Formula  Symmetry  System  Theory  Remark  Result  measured
ScBN2  P3m1  -  LDA  doubtful: it includes the strain energy of another functional's geometry  formation energy -1.02 eV/atom  -
HgNa2GeO4  Pmm2  -  MACE-MPA-0 (machine-learned potential)  -  volume 12.5 Å³/atom  -
TiMg2B6  C2/m  -  MACE-MPA-0 (machine-learned potential)  -  lowest optical phonon at the zone centre (negative if imaginary) 208.1 cm⁻¹  -
InGa2As2Bi  P3m1  -  PBEsol  -  formation energy -0.12 eV/atom  -
tin(II) oxide (SnO)  -  two-dimensional (2D) nanosheet, +1.6% in-plane biaxial strain  HSE06@PBE  -  ionization potential 6.05 eV  -
Ag2BaGeS4  I-42m  +3% (001) biaxial strain, out-of-plane dimension fixed  PBEsol  doubtful: the gap is so narrow that the bands may be inverted  electron effective mass 0.19 m_e  -
K3Cl2Br  P-3m1  +2% (0001) biaxial strain, out-of-plane dimension fixed  LDA (VWN)  -  hole mass (harmonic mean over directions) 1.398 m_e  -
alpha-TeO2  P41212  -  PET-OMAD-S (machine-learned potential)  -  volume 14.5 Å³/atom  volume 14.66 Å³/atom (diffraction)
Nb2MgCaP4  P4/mmm  with the lattice vectors of CaMgTi2P4  MACE-MPA-0 (machine-learned potential)  -  elastic constant C44 39.00 GPa; Poisson's ratio (Hill average) 0.261; longitudinal speed of sound in a polycrystal 6.229 km/s; transverse speed of sound in a polycrystal 3.541 km/s; elastic Debye temperature 447.0 K  -
BeInAs  P63/mmc  -  PBE  -  formation energy 0.01 eV/atom  -
Sn2Si3  Cm  -  PBE0@PBE  -  calculated smallest direct gap 1.503 eV  -
Ga6InAlP2As6  Cm  +2.25% [100]/[010] shear strain  GLLB-SC  -  calculated smallest direct gap 1.286 eV  -
WZn6TeN8  Pm  -  PBE  -  volume 13.0 Å³/atom  -
VTaS5  Pmn21  -  PBE  -  volume 30.5 Å³/atom  -
Mg5Se4Te  I-4m2  -  PBEsol  -  electron effective mass 0.19 m_e  -
3C-SiC  F-43m  -  HSE06  -  calculated band gap 2.24 eV  band gap 2.2 eV (3C, bulk)